| Formula | Space group | Case | Functional | Remark | Result | measured |
|---|---|---|---|---|---|---|
| Na2CdSnSeS3 | P1 | - | DFT-LDA | - | mh* (harmonic average over directions) 0.581 m0 | - |
| Zr3Mg2 | R-3m | - | r2SCAN meta-GGA | - | average volume per atom 22.3 A^3/atom | - |
| ZnGa2SiAs4 | I-42m | +1% biaxial strain in the (100) plane | optB88-vdW | - | theoretical VBM–CBM gap 0.53 eV | - |
| Ga2AlBP4 | Amm2 | -1.5% uniaxial strain along [010] | r2SCAN meta-GGA | - | energy difference ΔE with respect to the unstrained lattice 2.319 meV atom⁻¹; uniaxial stress σ (positive in tension) -2.758 GPa | - |
| Li2PtO3 | C2/m | at 5 GPa | HSEsol | - | theoretical direct gap Eg,dir 3.794 eV | Li2PtO3 (C2/m) at ambient pressure: band gap 2.3 eV (UV-visible reflectance) |
| Cd4S3Se | I4/mmm | +2% uniaxial strain along [100], other dimensions held | r2SCAN meta-GGA | - | energy difference ΔE with respect to the unstrained lattice 3.180 meV atom⁻¹; uniaxial stress σ (positive in tension) 2.328 GPa | - |
| Ca2SnTe3 | Immm | +1% uniaxial strain along [010] | HSE06 hybrid DFT | - | theoretical direct gap Eg,dir 1.630 eV | - |
| Mg3Pd4In2 | P-3m1 | - | r2SCAN+SOC | - | N(E) within ~0.2 eV of EF 0.340 states/eV per atom | - |
| YNaSTe | Cmmm | - | r2SCAN+D3(BJ) | - | orientationally averaged electronic relative permittivity εr,∞ 6.467; long-wavelength refractive index n∞ averaged over polarisation directions 2.543 | - |
| Rb2BiSbO4 | C2 | - | GGA-PBEsol | - | average volume per atom 20.8 A^3/atom | - |
| TaNi6Cd | P4/mmm | on the lattice of TaNi6In | r2SCAN+rVV10 | - | theoretical VBM–CBM gap 0.00 eV | - |
| BaSrS2O8 | R-3 | - | MACE-MPA-0+D3(BJ) (machine-learned potential) | - | lowest zone-center optical phonon frequency (negative if imaginary) 67.02 cm⁻¹ | - |
| Ge5SSe2Te2 | R3m | - | r2SCAN meta-GGA | doubtful: the gap is so narrow that the bands may be inverted | average electron effective mass 0.24 m0 | - |
| NaBO2 | Cmc2_1 | +3% uniaxial strain along [010], other dimensions held | HSE06 hybrid DFT | - | theoretical VBM–CBM gap 5.88 eV | - |
| Ni7Al | I4/mmm | - | SCAN | doubtful: it includes the strain energy of another functional's geometry | formation energy per atom -0.23 eV atom⁻¹ | - |
| BaTiF6 | R-3m | +2.4% uniaxial strain along [11-20] | HSE06 hybrid DFT | - | theoretical VBM–CBM gap 6.72 eV | - |
| ScAgSi | P-6m2 | - | GGA-PBEsol | - | N(E) within ~0.2 eV of EF 0.488 states/eV per atom; ⟨vF⟩ 4.940 10⁵ m/s; Voigt–Reuss–Hill shear modulus 62.32 GPa; VRH Young's modulus 157.7 GPa; elastic constant C11 222.5 GPa; elastic constant C12 91.64 GPa | - |
| Mg5Y | P2/m | - | r2SCAN meta-GGA | - | theoretical VBM–CBM gap 0.00 eV | - |
| PbGaAlO4 | P4/nbm | - | MACE-MPA-0 (machine-learned potential) | - | elastic constant C44 16.74 GPa; Poisson's ratio (Hill) 0.309; polycrystalline P-wave velocity 4.206 km/s; polycrystalline transverse sound velocity 2.210 km/s; Debye characteristic temperature from elastic data 296.5 K | - |
| OsGaCl6 | R-3m | - | r2SCAN meta-GGA | not the ground state | formation energy per atom -0.82 eV atom⁻¹ | - |
| BaPb3S4 | Cmmm | -1.6% uniaxial strain along [010] | r2SCAN meta-GGA | doubtful | orientationally averaged electronic relative permittivity εr,∞ 9.970; long-wavelength refractive index n∞ averaged over polarisation directions 3.158 | - |
| Ca2ScNbO6 | Fm-3m | - | GGA-PBEsol | - | frequency of the highest optical mode at Γ in the computed cell 890.8 cm⁻¹ | - |
| Ga2AsSb | Pmn21 | - | WC | doubtful: it includes the strain energy of another functional's geometry | formation energy per atom -0.20 eV atom⁻¹ | - |
| Al2Cu | Pmmm | - | GGA-PBEsol | - | average volume per atom 14.3 A^3/atom | Al2Cu (I4/mcm): volume 14.96 Å³/atom (diffraction) |
| Ti4Mo3Rh | Pmmm | - | BEEF-vdW | - | N(E) within ~0.2 eV of EF 1.202 states/eV per atom | - |
| TiNbIn2 | P4/mmm | - | r2SCAN-L | - | N(E) within ~0.2 eV of EF 0.545 states/eV per atom; ⟨vF⟩ 4.336 10⁵ m/s | - |
| Ga4AlP5 | I-4m2 | - | DD-r2SCANH | - | theoretical VBM–CBM gap 2.39 eV | - |
| SnSi3 | Cm | - | PET-OMAD-S (machine-learned potential) | - | frequency of the highest optical mode at Γ in the computed cell 452.8 cm⁻¹ | - |
| B20 RuSi | - | +1.5% biaxial strain in the (001) plane | HSE12s | - | theoretical direct gap Eg,dir 0.795 eV | unstrained RuSi (P213): band gap 0.31 eV (activated resistivity) |
| CaBi2S4 | Cmcm | - | PET-OMat-S (machine-learned potential) | - | average volume per atom 25.7 A^3/atom | - |
| Ag2GeS3 | Cc | - | GGA-PBEsol | - | Voigt–Reuss–Hill shear modulus 16.64 GPa; VRH Young's modulus 45.81 GPa; Poisson's ratio (Hill) 0.377; polycrystalline P-wave velocity 4.124 km/s; polycrystalline transverse sound velocity 1.834 km/s | - |
| MgSc2Zn | P4mm | - | GGA-PBEsol | without LO-TO splitting | highest Γ-point phonon frequency 238 cm⁻¹ | - |